Simulation summary

When WSCl4 (P-1) is measured, a = 6.092 Å (single crystal, single-crystal X-ray diffraction, on the paper's own axes). When WSCl4 (P-1) at ambient pressure is measured, the density is 3.76 g/cm³ (single crystal, X-ray density, X-ray diffraction). When tungsten sulfide tetrachloride in P-1 (under an applied pressure of 1 GPa) is calculated with r²SCAN+D3(BJ), the a-axis lattice constant is 5.928 angstrom, the b lattice parameter is 6.747 angstrom, the unit cell dimension c is 8.027 angstrom, the calculated density is 4.095 g/cm^3, the average nearest-neighbor distance is 2.227 angstrom and the d_min(S–first shell) is 2.081 angstrom.

We ran DFT (r2SCAN) on Sn2Si3C4Ge in P3m1 (ε_[11-20] = +0.5%, uniaxial) and found that its a-axis lattice constant is 3.420 angstrom, its unit cell dimension c is 14.32 angstrom, its calculated density is 5.050 g/cm^3, its average nearest-neighbor distance is 2.025 angstrom, its d_min(Ge–first shell) is 2.262 angstrom and its maximum first-shell bond length around germanium is 2.366 angstrom.

When CO2 (solid, Pa-3) at ambient pressure is measured, the density is 1.562 g/cm³ (194.65 K, dry ice). When carbon dioxide in R-3c (under an applied pressure of 3 GPa) is calculated with r²SCAN+D3(BJ), the a-axis lattice constant is 9.236 angstrom, the unit cell dimension c is 11.40 angstrom, the calculated density is 2.082 g/cm^3, the average nearest-neighbor distance is 1.158 angstrom, the d_min(O–first shell) is 1.158 angstrom and the maximum first-shell bond length around oxygen is 1.158 angstrom.

We ran DFT (r2SCAN) on MoIr in P4/mmm and found that its a-axis lattice constant is 2.751 angstrom, its unit cell dimension c is 3.898 angstrom, its calculated density is 16.22 g/cm^3, its average nearest-neighbor distance is 2.751 angstrom and its average distance d_avg from Ir to the 12 nearest atoms is 2.753 angstrom.

When ScTiMn4 in F-43m is calculated with DFT (r2SCAN) (remark: doubtful), the a-axis lattice constant is 6.876 angstrom, the calculated density is 6.385 g/cm^3 and the average nearest-neighbor distance is 2.568 angstrom.

We ran DFT (r2SCAN) on InGa2AlP4 in P-42m and found that its a-axis lattice constant is 5.561 angstrom, its unit cell dimension c is 5.580 angstrom, its calculated density is 3.898 g/cm^3, its average nearest-neighbor distance is 2.395 angstrom, its d_min(In–first shell) is 2.512 angstrom and its maximum first-shell bond length around indium is 2.512 angstrom.

When CuGa3P2Se2 in P-4m2 is calculated with DFT (r2SCAN), the a-axis lattice constant is 3.885 angstrom, the unit cell dimension c is 11.14 angstrom, the calculated density is 4.867 g/cm^3 and the average nearest-neighbor distance is 2.374 angstrom.

Measurements on MgTa2O6 (P42/mnm) find a = 4.719, c = 9.2 Å (tri-rutile, powder, diffraction). When trirutile-type magnesium ditantalate is calculated with hybrid DFT (HSE06), the a-axis lattice constant is 4.723 angstrom, the unit cell dimension c is 9.185 angstrom, the calculated density is 7.816 g/cm^3, the average nearest-neighbor distance is 1.987 angstrom, the d_min(Mg–first shell) is 2.082 angstrom and the maximum first-shell bond length around magnesium is 2.109 angstrom.

In the lab, MgTe (F-43m) shows a = 6.42 Å (zincblende). In the lab, MgTe (wurtzite, P63mc) shows a density of 3.85 g/cm³. We ran DFT (r2SCAN) on magnesium telluride in F-43m and found that its a-axis lattice constant is 6.461 angstrom, its calculated density is 3.742 g/cm^3, its average nearest-neighbor distance is 2.798 angstrom, its d_min(Mg–first shell) is 2.798 angstrom and its maximum first-shell bond length around magnesium is 2.798 angstrom.

When InGa3P3Sb in P3m1 (biaxial ε∥ = +0.8%, (11-20) plane) is calculated with DFT (r2SCAN), the a-axis lattice constant is 4.064 angstrom, the unit cell dimension c is 13.48 angstrom, the calculated density is 4.672 g/cm^3, the average nearest-neighbor distance is 2.436 angstrom, the d_min(Ga–first shell) is 2.358 angstrom and the maximum first-shell bond length around gallium is 2.673 angstrom.

We ran DFT (r2SCAN) on ordered Sn0.25Si0.25Ge0.5 in P-4m2 (under an applied pressure of 0.5 GPa) and found that its a-axis lattice constant is 4.101 angstrom, its unit cell dimension c is 5.842 angstrom, its calculated density is 4.936 g/cm^3, its average nearest-neighbor distance is 2.479 angstrom, its d_min(Ge–first shell) is 2.438 angstrom and its maximum first-shell bond length around germanium is 2.602 angstrom.

When Hg4Se3S in Amm2 (at 4 GPa) is calculated with DFT (r2SCAN), the a-axis lattice constant is 4.345 angstrom, the b lattice parameter is 10.26 angstrom, the unit cell dimension c is 10.02 angstrom, the calculated density is 7.968 g/cm^3, the average nearest-neighbor distance is 2.541 angstrom and the d_min(S–first shell) is 2.477 angstrom.

When Sc6Sn2SiTe3 in C2/m (under an applied pressure of 2 GPa) is calculated with DFT (r2SCAN), the a-axis lattice constant is 7.057 angstrom, the b lattice parameter is 12.21 angstrom, the unit cell dimension c is 7.147 angstrom, the calculated density is 5.245 g/cm^3, the average nearest-neighbor distance is 2.803 angstrom and the d_min(Sn–first shell) is 2.857 angstrom.

When InGa2 in I4_1/amd is calculated with DFT (r2SCAN), the a-axis lattice constant is 5.699 angstrom, the unit cell dimension c is 7.782 angstrom, the calculated density is 6.681 g/cm^3, the average nearest-neighbor distance is 2.950 angstrom and the average distance d_avg from In to the 16 nearest atoms is 3.340 angstrom.

When BaCu4As2 in Cmmm (under an applied pressure of 20 GPa) is calculated with DFT (r2SCAN) (remark: doubtful: two programs disagree under PBEsol), the a-axis lattice constant is 3.915 angstrom, the unit cell dimension c is 3.930 angstrom and the maximum first-shell bond length around copper is 2.774 angstrom.

When In2Ga2PAs3 in R3m (under an applied pressure of 2 GPa) is calculated with DFT (r2SCAN), the a-axis lattice constant is 4.082 angstrom, the unit cell dimension c is 40.31 angstrom, the calculated density is 5.352 g/cm^3, the average nearest-neighbor distance is 2.464 angstrom, the d_min(In–first shell) is 2.535 angstrom and the maximum first-shell bond length around indium is 2.613 angstrom.

When AuAlS2 in P2/c is calculated with hybrid DFT (HSE06), the a-axis lattice constant is 6.955 angstrom, the b lattice parameter is 3.550 angstrom, the unit cell dimension c is 6.151 angstrom, the calculated density is 6.354 g/cm^3, the average nearest-neighbor distance is 2.345 angstrom and the conventional-cell β is 97.45 °.

When NaHf2N3 in P-3m1 (+1% biaxial strain in the (0001) plane) is calculated with hybrid DFT (HSE06), the a-axis lattice constant is 3.272 angstrom, the unit cell dimension c is 8.306 angstrom, the calculated density is 9.100 g/cm^3, the average nearest-neighbor distance is 2.237 angstrom, the d_min(Na–first shell) is 2.598 angstrom and the maximum first-shell bond length around sodium is 2.598 angstrom.

We ran DFT (r2SCAN) on Ta4W5 in P-3m1 and found that its a-axis lattice constant is 4.551 angstrom, its unit cell dimension c is 8.366 angstrom, its calculated density is 18.18 g/cm^3 and its average nearest-neighbor distance is 2.739 angstrom.

As measured, BaFe2Se4 (I4/m) has a = 8.015, c = 5.494 Å (295 K, powder X-ray diffraction). We ran DFT (r2SCAN) on BaFe2Se4 in I4/m (remark: not the ground state) and found that its a-axis lattice constant is 8.138 angstrom, its unit cell dimension c is 5.352 angstrom, its calculated density is 5.292 g/cm^3 and its average nearest-neighbor distance is 2.503 angstrom.

When RbHS in Cmcm (-1% biaxial strain in the (001) plane) is calculated with DFT (r2SCAN), the a-axis lattice constant is 4.913 angstrom, the b lattice parameter is 7.134 angstrom, the unit cell dimension c is 8.779 angstrom, the calculated density is 2.559 g/cm^3, the average nearest-neighbor distance is 2.003 angstrom and the d_min(S–first shell) is 1.347 angstrom.

When Rb2NbO3F in I4mm is calculated with DFT (r2SCAN), the a-axis lattice constant is 3.998 angstrom, the unit cell dimension c is 14.52 angstrom, the calculated density is 4.735 g/cm^3 and the average nearest-neighbor distance is 2.225 angstrom.

When ZrNiCuAl in F-43m is calculated with DFT (r2SCAN), the a-axis lattice constant is 6.139 angstrom, the calculated density is 6.902 g/cm^3 and the average nearest-neighbor distance is 2.658 angstrom.

When half-Heusler LiCdSb is calculated with DFT (r2SCAN), the a-axis lattice constant is 6.683 angstrom, the calculated density is 5.366 g/cm^3 and the average nearest-neighbor distance is 2.894 angstrom.